CsK2Na2H5 (space group No. 12) | DFT-LDA | volume: 18.6 Å³ per atom
Ga4Al2Sb3As3 (space group No. 115) | PET-OMat-S (machine-learned potential) | lowest optical phonon at the zone centre (negative if imaginary): 42.99 cm⁻¹
ZrVAs2 (space group No. 186) | HSE (remark: not the ground state) | magnetic moment: 0.64 μB per atom
Sr4ZnIn (space group No. 123) | PET-MAD-S 1.6 (machine-learned potential) | volume: 39.3 Å³ per atom
magnesium orthosilicate (space group No. 164), +1.5% isotropic strain within the (0001) plane | GGA-PBEsol | lowest optical phonon at the zone centre (negative if imaginary): 150.9 cm⁻¹ | mean lattice thermal conductivity at 300 K: 5.921 W/(m K) | lattice thermal conductivity across the c axis at 300 K: 3.806 W/(m K) | lattice thermal conductivity along the c axis at 300 K: 10.15 W/(m K) | mean lattice thermal conductivity at 300 K with a single isotope of each element: 6.006 W/(m K); vs experiment: unstrained Mg2SiO4 (forsterite, Pnma): thermal conductivity 5.12 W/(m K), thermal conductivity 3 W/(m K) (ceramic, 298 K)
BaCaMg2Au4Sn2 (space group C222) | GGA-PBEsol | formation energy: -0.61 eV per atom
IrB (space group P-6m2) | r²SCAN | resistivity times mean free path, ρλ (in the basal plane): 8.902 10⁻¹⁶ Ω m² | resistivity times mean free path, ρλ (along c): 22.07 10⁻¹⁶ Ω m² | energy relative to the P4/nmm structure: -1.33 meV/atom
cesium hexafluoroaurate (space group No. 148), -1% isotropic strain within the (10-10) plane | r²SCAN | lattice constant c: 7.892 Å | density: 5.249 g/cm³ | mean distance to the nearest neighbour: 2.058 Å | shortest distance from F to its first shell of neighbours: 1.911 Å | longest distance from F to its first shell of neighbours: 1.911 Å | strain normal to the (10-10) plane: 0.603 %; vs experiment: unstrained CsAuF6 (R-3): c = 8 Å (powder XRD)